{"formula": "Ba-Zn-Sn compound BaZnSn", "sg": "Cmcm, no. 63", "xc": "HSE", "volume [Å³/atom]": 32.0, "measured": "BaZnSn (P63/mmc): volume = 31.37 Å³/atom (diffraction)"}
{"formula": "TaPt₂S₃Se₃", "sg": "P3m1, no. 156", "case": "-1.6% uniaxial strain along [1-100]", "xc": "HSE06+D3(BJ)", "calculated band gap [eV]": 0.00}
{"formula": "BeMg₂CdTe₄ (beryllium magnesium cadmium telluride)", "sg": "P4̄2m, no. 111", "xc": "SevenNet-l3i5 (machine-learned potential)", "formation energy [eV/atom]": -0.63}
{"formula": "RbY₂InS₄ (rubidium yttrium indium sulfide)", "sg": "P6̄m2, no. 187", "case": "+2% biaxial strain in the (11-20) plane, other dimensions held", "xc": "DD-RSH-CAM", "calculated band gap [eV]": 2.78}
{"formula": "TeS2", "sg": "R-3m", "case": "-2% biaxial strain in the (0001) plane", "xc": "HSE06+D3", "lattice constant a [Å]": 3.695, "lattice constant c [Å]": 18.68, "density [g/cm³]": 4.323, "mean distance to the nearest neighbour [Å]": 2.637, "shortest distance from S to its first shell of neighbours [Å]": 2.637, "longest distance from S to its first shell of neighbours [Å]": 2.637}
{"formula": "AcBr₂I", "sg": "Cmcm, no. 63", "case": "+1% uniaxial strain along [010]", "xc": "PBE0", "calculated band gap [eV]": 4.50}
{"formula": "Ca-Cu-Ga compound CaCu₂Ga₃", "sg": "P6/mmm, no. 191", "xc": "PBEsol+D3(BJ)", "remark": "doubtful: it includes the strain energy of another functional's geometry", "formation energy [eV/atom]": -0.35}
{"formula": "Sr₂Ru₄Si₂AsP", "sg": "Amm2, no. 38", "case": "-3% uniaxial strain along [010]", "xc": "optB88-vdW", "calculated band gap [eV]": 0.00}